formula, space group, case, method, calculated smallest direct gap [eV], expt.
C30H36Br2N2S4, P-1, -, r²SCAN+D3(BJ), 0.580, -
tetragonal LiAgBa2Te2F2, No. 115, -, rSCAN, 2.463, -
rhombohedral RuTiO3, No. 161, -, evGW0@r²SCAN, 1.131, -
triclinic ordered Ge2ZnO2Br1.5Cl0.5, No. 1, 8 GPa, WC, 1.946, -
rhombohedral Ti3La4O12, No. 148, -, evGW@r²SCAN, 5.636, "optical gap 3.9 eV (at an unstated temperature, from a diffuse-reflectance Tauc plot, on a powder)"
orpiment (arsenic(III) sulfide), No. 14, under biaxial strain of +2% in the (010) plane, rev-vdW-DF2, 1.859, "unstrained As2S3 (phase not stated): smallest direct gap 2.9 eV (single crystal, optical absorption and reflectivity)"
monoclinic ordered Hg0.6Zn0.4Se, No. 8, -, DFT-HSE06, 0.646, -
rhombohedral AuBa2O2Br, No. 166, -, DFT-HSE06, 3.597, -
orthorhombic ZrO2 (zirconium dioxide), No. 61, -, DFT-PBEsol, 3.808, "ZrO2 (monoclinic, P21/c): smallest direct gap 5.3 eV (electron energy loss spectroscopy)"
brannerite-type zinc metavanadate, -, under biaxial strain of +3% in the (010) plane, r²SCAN0, 4.796, "unstrained ZnV2O6 (C2/m): smallest direct gap 2.6 eV (powder, diffuse reflectance)"
Mg3Zn3S4Se2, P3m1, +2% uniaxial strain along [1-100], r²SCAN50, 5.623, -
orthorhombic AuS2Cl, No. 20, "uniaxial ε_[100] = +1%, ε⊥ = 0", PBEsol+D3, 1.325, -